Simulation summary

Within PBEsol, PdPtSbSn (P3m1, #156) is found to have an E_form of -0.53 eV atom⁻¹.
SnHfO3 (I4/m, #87) was studied in PBE (remark: doubtful: it includes the strain energy of another functional's geometry), where its E_form equals -2.47 eV atom⁻¹.
PbCdSSe (R3m, #160) was studied in PBEsol, where its E_form equals -0.40 eV atom⁻¹.
HfZrSe4 (I41/a) was studied in SevenNet-0+D3(BJ) (machine-learned potential), where its E_form equals -1.21 eV atom⁻¹.
When Bi2O2Se (I4/mmm) is measured, the formation enthalpy is -438 kJ/mol (give or take 0.035, at 298 K, from decomposition pressures). Within PBE, Bi2O2Se (I4/mmm, #139) is found to have an E_form of -0.98 eV atom⁻¹.
Within PBEsol, GeBiGaSe4 (I-4m2, #119) is found to have an E_form of -0.22 eV atom⁻¹.
Cd4Zn2S3Se3 (P3m1, #156) was studied in PBEsol, where its E_form equals -0.60 eV atom⁻¹.
Within r²SCAN+rVV10, LuTaO4 (Pnc2, #30) (remark: doubtful: it relaxed to a cell whose proportions differ from the given one's by over 8%) is found to have an E_form of -3.57 eV atom⁻¹.
Within PBE+U, NaNi5O6 (C2/m, #12) is found to have an E_form of -1.24 eV atom⁻¹.
Within r²SCAN, SnPbGe2 (Pmm2, #25) (remark: doubtful: it includes the strain energy of another functional's geometry) is found to have an E_form of 0.16 eV atom⁻¹.
SnGe7 (Pmm2, #25) was studied in LDA, where its E_form equals 0.05 eV atom⁻¹.
H12CuSiN2O6 (P-1, #2) was studied in SevenNet-0+D3(BJ) (machine-learned potential), where its E_form equals -1.07 eV atom⁻¹.
As measured, ZrSiO4 (zircon, I41/amd) has a formation enthalpy of -3.5125 eV/atom (298 K). ZrSiO4 (P-3m1, #164) was studied in PBE, where its E_form equals -2.85 eV atom⁻¹.
InB5P6 (Amm2, #38) was studied in PBE (remark: doubtful: it includes the strain energy of another functional's geometry), where its E_form equals 0.30 eV atom⁻¹.
Within PBE, In3V3As8 (Pm) (remark: doubtful) is found to have an E_form of 0.02 eV atom⁻¹.
In2Ga3As5 (R3m, #160) was studied in r²SCAN, where its E_form equals -0.40 eV atom⁻¹.